MACE-MPA-0 (machine-learned potential) gives tetragonal SnZn2SiAs4 in I-42m a bulk modulus K of 66 GPa.
DFT-PBEsol predicts that hexagonal Fe5W in P-62m has an E_f of 0.0 eV atom⁻¹.
MACE-MPA-0 (machine-learned potential) gives tetragonal AgBGeO4 in I-4 a volume of 12 A^3/atom.
rSCAN predicts that orthorhombic SrBa3O4 in Cmmm (remark: doubtful: it includes the strain energy of another functional's geometry) has an E_f of -2.8 eV atom⁻¹.
hybrid DFT (HSE06) predicts that monoclinic Al4AgMg in C2/m has a D(E) averaged from about 0.2 eV below to about 0.2 eV above E_F of 0.287 states/eV per atom.
SCAN predicts that hexagonal Hf2OSe in P63/mmc has a calculated bandgap energy of 0.0 eV.
hybrid DFT (HSE06) gives tetragonal WTaGeSi3 in P4mm a calculated bandgap energy of 0.0 eV.
DFT-PBEsol gives monoclinic GaAl2MoSc2 in C2/m a longitudinal acoustic velocity (polycrystalline average) of 6.466 km/s, a polycrystalline transverse sound velocity of 3.745 km/s and a Debye temperature from elastic constants of 476.7 K.
hybrid DFT (HSE06) predicts that HfTiGe2O8 in Cmmm has a calculated E_g^dir of 3.104 eV.
DD-r2SCANH gives rhombohedral CaHOF in R3m (biaxially strained by +1.6% in the (0001) plane, cell otherwise fixed) a calculated bandgap energy of 9.5 eV.
OFR2 gives rhombohedral Mo2Ta3 in R-3m a calculated bandgap energy of 0.0 eV.
Experiment gives CuYO2 (phase not stated) an optical gap of 3.5 eV. DD-PBE0 gives 2H-CuYO2 a calculated bandgap energy of 4.4 eV.
DFT-PBEsol gives trigonal NbTaSi2C4 in P3m1 an E_f of 0.1 eV atom⁻¹.
Experimentally, CaMoO4 (I41/a) has a volume of 12.98 Å³/atom (diffraction). MACE-MPA-0 (machine-learned potential) predicts that scheelite-type CaMoO4 in I41/a has a volume of 14 A^3/atom.
DFT (LDA) predicts that trigonal SnZrS4 in P3m1 (m/n superlattice, m = 1, n = 1) has a volume of 21 A^3/atom.
DFT-PBEsol gives rhombohedral In2AlGa2N5 in R3m a volume of 13 A^3/atom.